Cr1 Ge3 Pt4 Sr2 in P4̄m2 by DFT (r2SCAN) -> states at the Fermi level per eV per atom of its element (Sr 4d) 0.30, states at the Fermi level per eV per atom of its element (Cr 3d) 0.39, states at the Fermi level per eV per atom of its element (Pt 5d) 0.36, states at the Fermi level per eV per atom of its element (Ge 4s) 0.040, states at the Fermi level per eV per atom of its element (Ge 4p) 0.46
BaLaGe in P4/nmm by DFT (r2SCAN) -> electrons per atom (filled shells, Ba 5p) 5.9, band centre from the Fermi level (filled shells, Ba 5p) -14.20 eV, electrons per atom (filled shells, La 5d) 2.3, band centre from the Fermi level (filled shells, La 5d) -1.49 eV, electrons per atom (filled shells, La 4f) 0.2, band centre from the Fermi level (filled shells, La 4f) -0.89 eV
Bi2 Pd1 Rb2 in Cmcm by hybrid DFT (HSE06) -> calculated band gap 0.83 eV
Sr4As in Pm-3m by r²SCAN+rVV10 -> absorption of a small sphere in water (400 to 700 nm) 34 μm²/μm³, absorption of a small sphere in water (700 to 1350 nm) 14 μm²/μm³
Ni3RuIr3 in P63/m, 99Ru Mössbauer spectrum by DFT (r2SCAN) -> isomer shift against Ru metal (Ru) -0.04 mm/s, quadrupole coupling (Ru) -0.11 mm/s, field gradient Vzz (Ru) -1.37 ×10²¹ V/m², field gradient's asymmetry (Ru) 0.00
O12 Te3 Tl2 V1 in R3̄m by DFT (r2SCAN) -> electrons per atom (filled shells, Tl 6s) 1.9, band centre from the valence band top (filled shells, Tl 6s) -3.89 eV, electrons per atom (filled shells, Tl 6p) 0.4, band centre from the valence band top (filled shells, Tl 6p) -4.25 eV, electrons per atom (filled shells, V 3d) 2.9, band centre from the valence band top (filled shells, V 3d) -3.76 eV
Ag2Zn8Al in C2/m by DFT (r2SCAN) -> states at the Fermi level 0.28 per eV per atom
ZrCuSiAs-type LaMnAsO by GW (G₀W₀@r²SCAN) -> calculated least direct gap 1.67 eV, calculated band gap with spin-orbit coupling 1.39 eV, quasiparticle weight at valence top 0.73, quasiparticle weight at conduction bottom 0.70 [experiment: band gap = 1.07 eV (tetragonal, ceramic, DC resistivity), band gap = 1.1 eV (ZrCuSiAs type, approximate value)]
Hf1 Pd2 Zr1 in P4/mmm by DFT (r2SCAN) -> electrons per atom (filled shells, Hf 5d) 2.9, band centre from the Fermi level (filled shells, Hf 5d) -2.63 eV, electrons per atom (filled shells, Zr 4d) 2.9, band centre from the Fermi level (filled shells, Zr 4d) -2.53 eV, electrons per atom (filled shells, Pd 4d) 9.2, band centre from the Fermi level (filled shells, Pd 4d) -3.96 eV
La4 N2 S3 in C2/c by DFT (r2SCAN) -> hole mass (along b) 1.7 m_e, hole mass (at 5° from a) 2.5 m_e, hole mass (at 5° from the normal to the ab plane) 3.3 m_e
Al1 Mn6 Si1 in P4/mmm by DFT (r2SCAN) -> shear modulus 80.0 GPa, Young's modulus 192 GPa, Poisson ratio 0.20, density 6.11 g/cm³, hydrostatic bulk modulus 106 GPa, universal anisotropy index 0.82
In12SnBi7 in R-3 by r²SCAN+rVV10 -> formation energy 0.04 eV/atom
Cu1 F8 Na5 in Cmmm by DFT (r2SCAN) -> nearest neighbours (Cu–F) 1.89 Å, nearest neighbours (Na–F) 2.19 Å
K1 O9 Si2 V3 in P6₃/mmc by r²SCAN+U -> energy above hull 0.0 meV/atom, density 3.43 g/cm³
I7 S1 V3 in Cm by r²SCAN+U+rVV10 -> electrons per atom (filled shells, V 3d) 3.6, band centre from the valence band top (filled shells, V 3d) -1.84 eV, electrons per atom (filled shells, S 3p) 4.7, band centre from the valence band top (filled shells, S 3p) -2.68 eV, electrons per atom (filled shells, I 5p) 5.3, band centre from the valence band top (filled shells, I 5p) -2.26 eV
Ca1 Pd1 Sn2 in Cmcm by DFT (r2SCAN) -> states at the Fermi level per eV per atom of its element (Ca 3d) 0.27, states at the Fermi level per eV per atom of its element (Pd 4d) 0.15, states at the Fermi level per eV per atom of its element (Sn 5s) 0.067, states at the Fermi level per eV per atom of its element (Sn 5p) 0.29
Cu2 S1 Se3 Sn1 Zn1 in P1 by hybrid DFT (HSE06) -> calculated band gap 0.91 eV [experiment: Cu2ZnSn(S0.25Se0.75)4 (alloy, kesterite, I-4): optical gap = 1.1 eV (film, solar cell absorber, S/(S+Se) ratio by EDS, external quantum efficiency)]
Bi2 Ga1 Sc6 in P6̄2m by DFT (r2SCAN) -> net spin moment (with spin-orbit coupling) 5.88 μB per formula unit
Ag2 F6 Ga1 Pd1 in P1̄ by DFT (r2SCAN) -> electrons per atom (filled shells, Ga 4p) 0.6, band centre from the valence band top (filled shells, Ga 4p) -6.08 eV, electrons per atom (filled shells, F 2p) 5.6, band centre from the valence band top (filled shells, F 2p) -4.82 eV
Ga1 Mg14 Sb1 in P6̄m2 by DFT (r2SCAN) -> volume 22.0 Å³/atom
B2 C1 N1 Pd2 Y2 in P4mm by DFT (r2SCAN) -> mean Bader basin volume (Y) 13.8 Å³, mean Bader basin volume (Pd) 16.4 Å³, mean Bader basin volume (B) 5.9 Å³, mean Bader basin volume (C) 18.1 Å³, mean Bader basin volume (N) 15.8 Å³
ReTcO6 in Fm-3m by DFT (r2SCAN) -> unscreened plasma energy of free electrons 5.52 eV, lowest plasmon 1.93 eV, width of clear window above plasmon 0.27 eV, sunlight absorbed by an opaque piece 39 %, daylight through a 10 nm film 83 %, mean interband ε2 from 800 to 2500 nm 0.99
Cl8 Co2 K1 Sb1 in R3̄ by r²SCAN+U+rVV10 -> electron mass (in the ab plane) 7.8 m_e
Fr2 I6 Li1 Mo1 in Fm3̄m by r²SCAN+U+rVV10 -> distance to the next valence band of its spin 0.00 eV